First-principles data

NbTa<sub>8</sub>Zr<sub>3</sub> [C2/m] was studied in PET-OMAD-S (machine-learned potential), where its formation energy equals 0.08 eV/atom.
AgCu<sub>2</sub>Ni [Pmm2] was studied in HSE06 (remark: doubtful: it includes the strain energy of another functional's geometry), where its formation energy equals 0.17 eV/atom.
Within HSE06, B<sub>2</sub>HfPbSe<sub>6</sub> [R-3] is found to have a formation energy of -0.52 eV/atom.
Within r²SCAN+D3(BJ)-ATM, Al<sub>5</sub>B<sub>3</sub>Zr<sub>4</sub> [P-6m2] is found to have a formation energy of -0.45 eV/atom.
Within BEEF-vdW, AlMo<sub>3</sub>Zr<sub>2</sub> [R-3m] is found to have a formation energy of -0.24 eV/atom.
Within LDA, InAl2SbAs2 [P3m1] is found to have a formation energy of -0.25 eV/atom.
Within vdW-DF, Ge3Pb6C [R3m] (remark: doubtful: it includes the strain energy of another functional's geometry) is found to have a formation energy of 0.58 eV/atom.
Within HSE06, rhombohedral perovskite lanthanum chromite (remark: not the ground state) is found to have a formation energy of -3.04 eV/atom. Experiment gives LaCrO3 (Pnma) a formation enthalpy of -1536 kJ/mol (298.15 K, from solid-state cell emf measured at 875-1175 K).
Hg4SiGe3Se4 [Cm] was studied in LDA (remark: doubtful: it includes the strain energy of another functional's geometry), where its formation energy equals -0.06 eV/atom.
Mg6PtGa2 [P-62m] was studied in MS-B86bl, where its formation energy equals -0.34 eV/atom.
HgMg<sub>3</sub>S<sub>2</sub>Te<sub>2</sub> [P3m1] was studied in PBEsol, where its formation energy equals -0.85 eV/atom.
AlGeSbSe [P3m1] was studied in LDA, where its formation energy equals -0.27 eV/atom.
Within LDA, CdSSe<sub>3</sub>Sn<sub>3</sub> [R3m] (remark: doubtful: it includes the strain energy of another functional's geometry) is found to have a formation energy of -0.43 eV/atom.
Within PET-OMat-S (machine-learned potential), TiHfCu2Ge4 [P4mm] is found to have a formation energy of -0.37 eV/atom.
Within rSCAN, Ag<sub>3</sub>Cd [P-6m2] is found to have a formation energy of -0.01 eV/atom.
Bi<sub>4</sub>Br<sub>3</sub>ISe<sub>4</sub> [Cm] was studied in PET-OMat-S+D3(BJ) (machine-learned potential), where its formation energy equals -0.65 eV/atom.
Within r²SCAN+rVV10, SSeSn<sub>4</sub>Te<sub>4</sub> [P2/m] is found to have a formation energy of -0.29 eV/atom.
MgSr<sub>5</sub> [P-62m] was studied in LDA (remark: doubtful: it includes the strain energy of another functional's geometry), where its formation energy equals 0.04 eV/atom.
Within HSE06, AgNTi<sub>2</sub>Zr [P4/mmm] is found to have a formation energy of -0.80 eV/atom.
As<sub>2</sub>CsRbZn<sub>2</sub> [P-3m1] was studied in r²SCAN+D3(BJ) (remark: doubtful: it includes the strain energy of another functional's geometry), where its formation energy equals -0.56 eV/atom.
Within PBEsol, As<sub>3</sub>In<sub>8</sub>PSb<sub>4</sub> [R3m] is found to have a formation energy of -0.10 eV/atom.
Al<sub>3</sub>Ge [Pm-3m] was studied in LDA, where its formation energy equals 0.10 eV/atom.
Within HSE06, Al<sub>2</sub>GaSb<sub>3</sub> [Immm] is found to have a formation energy of 0.03 eV/atom.
Within r²SCAN+D4, NaH2N [Pmmn] is found to have a formation energy of -0.43 eV/atom. When NaH2N (Fddd) is measured, the formation enthalpy is -28.4 kcal/mol (298 K).